Simulation summary

[PBEsol] Nb5Cr (Cmmm), -3.6% biaxial strain in the (010) plane, other dimensions held: calculated band gap = 0.00 eV
[r2SCAN] Hf6Mn3Ni2Ir (Immm): volume = 15.9 Å³ per atom
[HSE06] Pt₂TiMg (P4/mmm): density of states within about 0.2 eV of the Fermi level = 0.309 states/eV per atom, spin polarisation near the Fermi level = 11.06 %, largest spin moment on one atom = 0.645 μB
[SCAN+rVV10] CuSeO₃ (P1̄), at 8 GPa (remark: not the ground state): largest spin moment on one atom = 0.676 μB [expt.: CuSeO3 (monoclinic, P21/c) at ambient pressure: ordered moment 0.73 μB (for Cu, 1.5 K, neutron diffraction)]
[r2SCAN0] ZnMg₃Cd₂O₆ (P1): calculated smallest direct gap = 3.826 eV
[PET-OMat-S+D3(BJ) (machine-learned potential)] Sr₂TeCl₂ (P3̄m1): highest zone-centre vibration of the computed cell = 191.3 cm⁻¹
[PET-OMat-S (machine-learned potential)] ZnCuAgSiTe₂Se₂ (P1): transverse speed of sound in a polycrystal = 1.916 km/s, elastic Debye temperature = 215.6 K
[PBEsol] In₂Zr₆N (Fm3̄m), on the lattice of Ti6In2N: mean distance to the nearest neighbour = 2.293 Å, mean distance from the Zr site to its first shell of neighbours = 2.113 Å
[PET-MAD-S 1.6 (machine-learned potential)] Ag4AuSn (C2), -1.2% uniaxial strain along [001]: lowest optical phonon at the zone centre (negative if imaginary) = 59.12 cm⁻¹
[LDA] K2TlCl3 (Immm), +0.5% biaxial strain in the (100) plane (remark: without LO-TO splitting): top optical phonon = 164 cm⁻¹
[LDA] LiO2Cl (C2/c) (remark: doubtful: it includes the strain energy of another functional's geometry): energy of formation = -1.01 eV per atom
[HSE06] HfSiO4 (I41/amd), +1% uniaxial strain along [001]: volume = 10.8 Å³ per atom [expt.: unstrained HfSiO4 (I41/amd): volume 10.73 Å³/atom (diffraction)]